AlB3N4, 2D sheet by DFT-PBEsol → ΔHf -0.93 eV/atom
tetragonal VAuZn2 in P4/mmm, #123, (110)-oriented surface, 7.7 Å film by PW91 → calculated VBM–CBM gap 0.00 eV
trigonal InSc2N3 in P3m1, #156, oxygen substituting for nitrogen (O_N) (next to 4 Sc), 8.33% O by DFT (LDA) (remark: doubtful: the moment doesn't fit the electron count, so bands are partly filled on this k-mesh) → net μ_spin per cell 0.554 μB, largest atomic spin magnetic moment 0.062 μB
Ga2InBAs4 in Pm, Ge substituting for Ga (site 1 of 2), 1 in 8 by DFT-PBEsol → a 6.498 Å, b 3.881 Å, unit-cell edge length c 6.886 Å, average of the 4 shortest interatomic distances from the doping site 2.556 Å, relative variation of the volume per atom 0.563 %
monoclinic hafnia, nitrogen substituting for oxygen (N_O) (4-fold site), 12.5% N by r2SCAN+rVV10 → net μ_spin per cell 1 μB, largest atomic spin magnetic moment 0.516 μB
orthorhombic Fe2Co in Cmme, #67, (110)-oriented surface, 3.5 Å film by DFT-PBE → calculated VBM–CBM gap 0.00 eV
orthorhombic SiSeS in I2_12_12_1, #24 by PET-OMat-S (machine-learned potential) → mean atomic volume 25.6 Å^3/atom
orthorhombic W2MoSi6 in Fmmm, #69, (001)-oriented surface, 6.8 Å film by DFT-PBEsol → electron work function 4.40 eV
zinc-blende InSb in F-43m, (110) surface, 6.9 Å film by DFT-r2SCAN → IP 4.80 eV; vs measured: ionisation energy = 4.77 eV (single crystal, (110) face, 300 K, p-type, 5e14 cm-3, photoelectric emission)
triclinic ordered ZrBr3.5Cl0.5 in P1, #1 by TPSS (remark: doubtful) → harmonic average of the effective mass of holes over crystal directions 1.411 mₑ
rhombohedral Ca2HfZrS6 in R3, #146, neutral zirconium interstitial (Zr_i), 30-atom cell by DFT-PBE → greatest distance moved by any host atom 0.435 Å
Sr4SeS3 in Pm-3m by SevenNet-l3i5+D3(BJ) (machine-learned potential) → ΔHf -2.25 eV/atom
InAlTe3 in R-3, (0001) surface, 6.5 Å film by PBE+D3(BJ) → E_vac − E_CBM 4.71 eV
WMoAl10 in P312, Si substituting for Al (site 2 of 5), 1 in 30 by SevenNet-l3i5 (machine-learned potential) → substitution energy 0.27 eV
corundum-type chromium(III) oxide, tin substituting for chromium (Sn_Cr), 1 in 16 by DFT-PBEsol → substitution energy 3.18 eV
rhombohedral ScSbSe2Te in R3m, #160 by DFT-r2SCAN (remark: doubtful: it includes the strain energy of another functional's geometry) → ΔHf -1.02 eV/atom
trigonal Ge5C in P3m1, #156, (11-20)-oriented surface, 3.8 Å film by DFT (LDA) → E_vac − E_CBM 4.49 eV
chalcopyrite silver aluminium selenide, (110)-oriented surface, 6.3 Å film by DFT-PBEsol → E_vac − E_CBM 4.56 eV
tetragonal B2TaNbO8 in I-4m2, #119 by DFT-PBEsol (remark: doubtful) → conduction-band effective mass 3.68 mₑ
A15 Zr3Sn, yttrium substituting for zirconium (Y_Zr), 1 in 24 by DFT-PBEsol → density of states within about 0.4 eV of the Fermi energy 1.232 states/eV per atom
CdI2-type hafnium disulfide, 2D sheet, 2 layers by PBE+D3(BJ) → conduction-band effective mass 0.43 mₑ
GaSe in P-6m2, sheet, 4 layers by HSE06@PBE → calculated VBM–CBM gap 1.77 eV; vs measured: GaSe (two tetralayers, P-6m2): band gap = 3.0 eV (few layers, film, 2 layers, 77 K, STS)
tetragonal Zr2Ni in I4/mcm, #140, (101)-oriented surface, 4.0 Å film by DFT-PBE → electron work function 3.54 eV
orthorhombic Ba2SrTi3O9 in Amm2, #38, cesium substituting for barium (Cs_Ba) (site 1 of 2), 1 in 4 by DFT-PBEsol (remark: doubtful) → net μ_spin per cell 0.168 μB, largest atomic spin magnetic moment 0.019 μB
MgZn3O4 in R-3m, (11-20) surface, 4.6 Å film by DFT-PBE → mean NN distance 2.027 Å, film thickness (nucleus to nucleus) 2.942 Å, shortest interatomic distance d_min 2.001 Å
triclinic K2AgAuO4 in P-1, #2 by DFT-r2SCAN (remark: doubtful: it includes the strain energy of another functional's geometry) → ΔHf -0.72 eV/atom
monoclinic Li3AuH4O4 in Cm, #8, 2D sheet, 2 layers by PBE+D3(BJ) (remark: doubtful) → IP 3.93 eV
zinc telluride, film, in (10-10) orientation,, about 11 Å thick by DFT-PBEsol → E_vac − E_CBM 3.47 eV
rutile-type ZrO2 in P42/mnm, (001) surface, 8.1 Å film by rigid-ion Morse (force field) → γ_surf 3.00 J m-2; vs measured: ZrO2 (amorphous): mean surface energy = 0.7 J/m² (surface enthalpy, derived from calorimetric data)
tetragonal CuAl3 in P4/mmm, #123, indium substituting for aluminum (In_Al) (next to 12 Al), 1 in 24 by DFT (LDA) (remark: doubtful: it includes the strain energy of another functional's geometry) → substitution energy 0.68 eV
trigonal Ga5InN6 in P3m1, #156, lead substituting for gallium (Pb_Ga) (site 1 of 5), 1 in 15 by DFT-r2SCAN → a 3.276 Å, unit-cell edge length c 16.04 Å, average of the 4 shortest interatomic distances from the doping site 2.276 Å, relative variation of the volume per atom 3.210 %
hcp zinc by DFT-r2SCAN → density of states within about 0.4 eV of the Fermi energy 0.199 states/eV per atom